Simulation summary

Within PET-OMAD-S (machine-learned potential), trigonal InBN₂ (P3m1, trigonal) is found to have an atomic volume of 10.5 Å³/atom.
tetragonal SrPbTi₂O₆ (I4̄2m, tetragonal) was studied in hybrid DFT (HSE06), where its calculated smallest valence-to-conduction band gap at the same k-point equals 3.370 eV.
tetragonal ordered Sc₀.₅Ga₀.₅N (P4̄m2, tetragonal) (+3% uniaxial strain parallel to [100]) was studied in revPBE, where its calculated smallest valence-to-conduction band gap at the same k-point equals 2.399 eV.
Within GFN1-xTB (tight binding), wurtzite AlP (P63mc) is found to have a GH of 37.04 GPa, a VRH-averaged elastic modulus E of 94.19 GPa, an elastic constant C11 of 122.7 GPa, an elastic constant C12 of 48.26 GPa, an elastic constant C13 of 33.94 GPa and an elastic constant C33 of 140.7 GPa.
orthorhombic Pd₄Co₂Si₃ (Amm2, orthorhombic) (ISPIN = 1) was studied in DFT (r2SCAN), where its electronic density of states near the Fermi level (within about 0.2 eV) equals 0.629 states/eV per atom.
Within PBE+SOC, monoclinic ZrNb₅ (P2/m, monoclinic) (-0.75% uniaxial strain parallel to [010]) is found to have an electronic density of states near the Fermi level (within about 0.2 eV) of 1.492 states/eV per atom.
Within DFT (PBE), trigonal HfVS₄ (P3̄m1, trigonal) (+2% (0001) biaxial strain) is found to have a net magnetic moment μ of 0.18 Bohr magnetons per atom.
Within DFT (LDA), KLaZr2O6 (Pmm2) is found to have a conduction-band effective mass of 0.68 m0.
orthorhombic CoPb₃S₄ (Cmmm, orthorhombic) was studied in SevenNet-0 (machine-learned potential) (remark: not the ground state), where its bulk modulus B0 equals 48 GPa.
tetragonal Mn₃Co₃Pt₂ (P4mm, tetragonal) (-1% (001) biaxial strain) was studied in DFT (r2SCAN) (remark: not the ground state), where its calculated VBM–CBM gap equals 0.00 eV.
L12 Pt₃Al was studied in DFT (PBE), where its theoretical density equals 16.91 g cm⁻³, its average distance from each atom to its closest neighbor equals 2.770 angstrom, its a equals 3.917 angstrom and its Al-site bond length averaged over the 12 nearest neighbours equals 2.770 angstrom. In the lab, it shows a = 3.876 Å (Cu3Au type). In the lab, Pt3Al (phase not stated) shows a density of 17.453 g/cm³ (X-ray).
monoclinic Ti₇NiSi₈ (Cm, monoclinic) was studied in MACE-MPA-0 (machine-learned potential), where its min. optical phonon freq. at Γ (imag. as negative) equals 62.96 cm⁻¹.
tetragonal ordered Cs₀.₅Rb₀.₅SrI₃ (P4/mmm, tetragonal) was studied in DFT (PBEsol), where its E_f equals -1.79 eV atom⁻¹.
Within DFT (PBE), PtPdSi2 (Pmn21) (at 3 GPa) is found to have an atomic volume of 14.9 Å³/atom.
Within DFT (r2SCAN), PbTeO3 (P21/m) (+2% uniaxial strain along [010]) is found to have a conduction-band effective mass of 1.55 m0.
2H beta-CuCNS was studied in DFT (LDA), where its atomic volume equals 16.0 Å³/atom. Experiment gives CuCNS (Pbca) a volume of 16.53 Å³/atom (diffraction).